ordered Ga2Te1.5Se1.5 [P1], at 8 GPa | HSE06 | theoretical band gap 1.6 eV
ordered Ba0.5Sr1.5H3Br [Cm] | HSE06 | theoretical band gap 3.0 eV
Sr2NBr [R3m] | LDA | theoretical band gap 1.6 eV
ordered Ga0.75Al0.25P0.75As0.25 [Pmm2] | PBEsol | theoretical band gap 1.3 eV
In4NP3 [R3m], +3% biaxial strain in the (0001) plane, other dimensions held | r2SCAN+SOC | theoretical band gap 0.0 eV
TiCoNiAl [F-43m] | PBEsol+DMFT | theoretical band gap 0.0 eV
Hf2S3Se [C2/m] | HSE06+D3(BJ) | theoretical band gap 1.2 eV
In2Al5As4Bi3 [R3m], on the lattice of In2Al5As4Sb3 | PBEsol | theoretical band gap 0.0 eV
Y2Mn3RuSi4 [C222] | HISS | theoretical band gap 0.0 eV
Tl3VSe4 [I-43m] | DD-r2SCANH | theoretical band gap 2.6 eV
Ca2ScNbO6 [R-3] | HSE06 | theoretical band gap 4.9 eV
CuAgZn2 [Fm-3m] | HSE06 | theoretical band gap 0.0 eV
scheelite-type BaWO4 | DSH | theoretical band gap 8.2 eV
NaFeO3 [R-3c] | HSE06 (remark: not the ground state) | theoretical band gap 0.5 eV
ordered Mg0.25Cd0.5Hg0.25S0.5Se0.5 [Pm] | BLYP | theoretical band gap 0.5 eV
PbCd3Se3Te [Pmm2], -3% biaxial strain in the (010) plane | B3LYP | theoretical band gap 2.4 eV
GdLaN2 [R-3m] | r2SCAN (remark: doubtful: the gap is so narrow that the bands may be crossed or inverted) | theoretical band gap 0.1 eV
BaCu2O2 [I41/amd] | LDA | theoretical band gap 1.2 eV
MgZn2O3 [P3m1], +1.5% biaxial strain in the (0001) plane | CAM-B3LYP | theoretical band gap 6.1 eV; vs experiment: MgZn2O3 (alloy, P63mc): band gap 3.99 eV (film, optical transmission)
Li2ZnGeTe4 [I-42m] | HSE06 | theoretical band gap 1.3 eV
NaAgHgGeSSe3 [P1] | v2-sregTM | theoretical band gap 0.5 eV
ScSeF [P4/nmm] | SCAN0 | theoretical band gap 2.3 eV
ordered Si0.5Ge0.5SSe [Imma] | M05 | theoretical band gap 3.2 eV
LuMo5 [P4/mmm], +1% uniaxial strain along [100], other dimensions held | HSE06 | theoretical band gap 0.0 eV